Computed values

M-type TaLuO4 (space group C2/c, monoclinic), biaxially strained by -0.8% in the (001) plane by PBEsol => static dielectric constant 19.5 [measured: unstrained TaLuO4 (M'-type fergusonite, P2/a, P2/c): static permittivity 16.2 (ceramic, 300 K, infrared reflectivity fit)]
NiCo2Si2 (space group P3m1) by r²SCAN+rVV10 => density of states within about 0.2 eV of the Fermi level 0.696 states/eV per atom
Al5Ag (space group Pmmm, orthorhombic) by PBEsol => lowest optical phonon at the zone centre (negative if imaginary) 81.64 cm⁻¹
Ga2CO (space group P-4m2, tetragonal) by LDA => computed band gap 0.82 eV
NbB4 (space group Immm, orthorhombic) by AM05 => computed band gap 0.00 eV
SnHgSe (space group Cmme, orthorhombic), biaxially strained by +2% in the (001) plane by SCAN+rVV10 (remark: doubtful) => energy relative to the unstrained cell 6.376 meV/atom
ScGeS (space group P4/nmm, tetragonal) by r2SCAN => formation energy -1.34 eV/atom
Ti2SiMoC4 (space group P3m1, trigonal) by PBEsol => lowest optical phonon at the zone centre (negative if imaginary) 70.70 cm⁻¹
Au2Nb3Ta (space group Amm2, orthorhombic) by PBEsol (remark: without LO-TO splitting) => highest zone-center phonon 246 cm-1
InPtZr (space group P-62m, hexagonal) by r2SCAN => formation energy -0.92 eV/atom
CuZn2GaTe4 (space group I-42m) by PET-OMat-S (machine-learned potential) => volume 28.8 Å³/atom
Al2Co2LaB (space group P4/mmm, tetragonal) by HSE06 => formation energy -0.39 eV/atom
AlGaB2As4 (space group Cm, monoclinic), using the GaAlB2P4 cell parameters by r2SCAN (remark: without LO-TO splitting) => highest zone-center phonon 738 cm-1
Al3Ru4Ta (space group Pmmm, orthorhombic) by SCAN => density of states within about 0.2 eV of the Fermi level 0.518 states/eV per atom
Au2CrInO4 (space group C2/m) by r2SCAN (remark: not the ground state) => formation energy -1.33 eV/atom
Pt2CdZnMg2O8 (space group Imm2, orthorhombic), -0.5% [010] uniaxial strain by r2SCAN => lowest optical phonon at the zone centre (negative if imaginary) 113.6 cm⁻¹, mean electronic relative permittivity 4.924, long-wavelength refractive index (mean over directions) 2.219